Computed values

PET-MAD-S 1.6 (machine-learned potential) predicts that CrB-type niobium monoboride has a volume of 11.5 A^3/atom. In the lab, it shows a volume of 11.39 Å³/atom (diffraction).